Within MACE-MPA-0+D3(BJ) (machine-learned potential), LaYAl2O6 (P4/mmm) (remark: without LO-TO splitting) is found to have a top optical phonon of 760 cm⁻¹.
Within TPSS, tetragonal TaVSe$_{5}$ (I4mm, no. 107) (at 4.5 GPa) is found to have a net moment of 0.0 μB per atom.
Within PET-OMat-S (machine-learned potential), monoclinic CdHgSTe (P2, no. 3) (-1.5% biaxial strain in the (100) plane) is found to have an energy relative to the unstrained cell of 2.662 meV/atom and a mean in-plane stress, positive in tension of -1.018 GPa.
In experiments on unstrained Li3AlH6 (R-3), the density is 1.02 g/cm³. In experiments on unstrained Li3AlH6 (rhombohedral, R-3), a = 8.071, c = 9.513 Å (powder, hexagonal setting, quoted experimental data). Within GGA-PBEsol, alpha-Li$_{3}$AlH$_{6}$ (+1% uniaxial strain along [0001]) is found to have a lattice constant a of 7.924 Å, a lattice constant c of 9.450 Å, a density of 1.044 g/cm³, a mean distance to the nearest neighbour of 1.789 Å, a shortest distance from H to its first shell of neighbours of 1.743 Å and a longest distance from H to its first shell of neighbours of 2.048 Å.
PbCdSe2 (P-6m2) was studied in rev-vdW-DF2 (remark: doubtful), where its density of states within about 0.2 eV of the Fermi level equals 0.319 states/eV per atom.
Within MACE-MPA-0 (machine-learned potential), tetragonal La$_{4}$MnFe$_{3}$Si$_{4}$ (P$\bar{4}$m2, no. 115) (+1.5% biaxial strain in the (110) plane) is found to have a volume of 20 Å³ per atom.
Within DFT-LDA, MoBr6 (Im-3m) is found to have a hole mass (harmonic mean over directions) of 2.100 m_e.
trigonal WTa$_{3}$Se$_{5}$Te$_{3}$ (P3m1, no. 156) was studied in r²SCAN, where its density of states within about 0.4 eV of the Fermi level equals 0.553 states/eV per atom.
In experiments on CdTe (F-43m), the longitudinal speed of sound is 3.35 km/s (zincblende), the transverse speed of sound is 1.7 km/s (zincblende, 300 K) and the Debye temperature is 162 K (cubic, 300 K). Within MACE-MPA-0+D3(BJ) (machine-learned potential), zinc-blende CdTe is found to have a longitudinal speed of sound in a polycrystal of 3.033 km/s, a transverse speed of sound in a polycrystal of 1.362 km/s and an elastic Debye temperature of 139.7 K.
Within GGA-PBEsol, rhombohedral AlGaO$_{3}$ (R3c, no. 161) (+0.5% uniaxial strain along [0001]) is found to have a lattice constant a of 4.888 Å, a lattice constant c of 13.27 Å, a density of 5.249 g/cm³, a mean distance to the nearest neighbour of 1.887 Å, a shortest distance from O to its first shell of neighbours of 1.879 Å and a longest distance from O to its first shell of neighbours of 2.094 Å.
monoclinic SnGe$_{3}$O$_{8}$ (C2/m, no. 12) (-1% uniaxial strain along [001]) was studied in DFT-LDA, where its lattice constant a equals 8.943 Å, its lattice constant b equals 5.924 Å, its lattice constant c equals 4.440 Å, its density equals 6.560 g/cm³, its mean distance to the nearest neighbour equals 1.895 Å and its shortest distance from Sn to its first shell of neighbours equals 2.011 Å.
tetragonal CuPt (P4/mmm, no. 123) (at 4.5 GPa) was studied in GGA-PBE (remark: doubtful), where its density of states within about 0.2 eV of the Fermi level equals 0.879 states/eV per atom.
Within HSE, trigonal Pb$_{3}$SSe$_{2}$ (P$\bar{3}$m1, no. 164) is found to have a calculated band gap of 0.9 eV.
Pb2SnI6 (P-3m1) (+3% biaxial strain in the (0001) plane, other dimensions held) was studied in rVV10, where its calculated band gap equals 1.8 eV.
tetragonal MnS (P4/nmm, no. 129) (at 2 GPa) was studied in GGA-PBEsol, where its net moment equals 0.6 μB per atom.
Within optB86b-vdW, monoclinic Sn$_{3}$SiO$_{8}$ (P2/m, no. 10) is found to have a mean electron mass of 0.23 electron masses.
Experimentally, unstrained Nb2O5 (C2/c) has a volume of 11.91 Å³/atom (diffraction). orthorhombic Nb$_{2}$O$_{5}$ (Pbam, no. 55) (+0.75% biaxial strain in the (001) plane) was studied in r²SCAN, where its volume equals 18 Å³ per atom.
Experiment gives HfO2 (phase not stated) a static permittivity of 25 (bulk value). HfO2 (P42/nmc) was studied in GGA-PBEsol (remark: doubtful), where its static permittivity equals 61.
Within MS2, monoclinic La$_{2}$YLuO$_{6}$ (Pm, no. 6) is found to have a mean electron mass of 1.27 electron masses.
Within SevenNet-l3i5 (machine-learned potential), Li2Sn2C3 (R3m) is found to have an energy of formation of 0.8 eV per atom.
Within HSE06@PBE, tetragonal BaPdF$_{4}$ (I4/mcm, no. 140) (-2.25% biaxial strain in the (110) plane) is found to have a calculated band gap of 3.4 eV.
cubic Cr$_{21}$Fe$_{2}$C$_{6}$ (Fm$\bar{3}$m, no. 225) was studied in GGA-PBE, where its energy of formation equals -0.1 eV per atom.
Within PET-OMat-S (machine-learned potential), cubic NiFe$_{2}$S$_{4}$ (Fd$\bar{3}$m, no. 227) is found to have an energy of formation of -0.4 eV per atom.
hexagonal Rh$_{6}$AgNi (P$\bar{6}$m2, no. 187) was studied in LDA (VWN), where its density of states within about 0.2 eV of the Fermi level equals 1.853 states/eV per atom, its spin polarisation near the Fermi level equals -16.17 % and its largest spin moment on one atom equals 0.793 μB.